Simulation summary

| formula | symmetry | case | measured | theory | remark | result |
|---|---|---|---|---|---|---|
| La2S2Te | I4/mmm | at 2 GPa | - | PBE+D3 | - | hole mass (harmonic mean over directions) 0.343 m_e |
| monoclinic YScTa2O8 | P2 | +1.6% biaxial strain parallel to (001), zero out-of-plane strain | - | DFT-PBEsol | doubtful | hole mass (harmonic mean over directions) 2.422 m_e |
| orthorhombic magnesium selenate | Cmcm | with the lattice vectors of MgSO4 | - | DFT-PBEsol | - | hole mass (harmonic mean over directions) 1.675 m_e |
| trigonal SbBN2 | P-3m1 | - | - | optB86b-vdW | - | hole mass (harmonic mean over directions) 0.592 m_e |
| tetragonal perovskite potassium niobate | - | [110] axis strained by -2.25%, remaining dimensions unchanged | - | DFT-PBEsol | doubtful | hole mass (harmonic mean over directions) 1.478 m_e |
| monoclinic ordered Ga0.5Al0.5P0.25As0.75 | Cm | -1% [100] uniaxial strain | - | DFT-PBEsol | - | hole mass (harmonic mean over directions) 0.198 m_e; energy relative to the unstrained cell 0.994 meV/atom; uniaxial stress, positive in tension -1.327 GPa |
| cubic KNaSbNbO6 | F-43m | (110) in-plane biaxial strain of +3% | - | DFT-PBEsol | doubtful | hole mass (harmonic mean over directions) 1.493 m_e |
| trigonal ordered Mo0.5W0.5S0.5Se1.5 | P3m1 | - | - | DFT (LDA) | - | hole mass (harmonic mean over directions) 0.916 m_e |
| beta-lutetium borate | - | - | - | r²SCAN+D3(BJ) | - | hole mass (harmonic mean over directions) 1.329 m_e |
| monoclinic Cd3HgZn2Se6 | Cm | with the lattice vectors of Cd3HgZn2S6 | - | DFT-PBE | - | hole mass (harmonic mean over directions) 0.179 m_e |
| 2H-tungsten diselenide | - | - | WSe2 (P63/mmc): Young's modulus 258.6 GPa (monolayer); WSe2 (single layer, P63/mmc): hole mass 0.54 m_e (monolayer, film, ARPES) | LDA+SOC | - | hole mass (harmonic mean over directions) 0.805 m_e; shear modulus (Hill average) 42.85 GPa; Young's modulus (Hill average) 101.8 GPa; elastic constant C11 210.0 GPa; elastic constant C12 39.74 GPa |
| orthorhombic ordered Si0.5Ge0.5 | Imm2 | - | - | PW91 | - | hole mass (harmonic mean over directions) 0.147 m_e |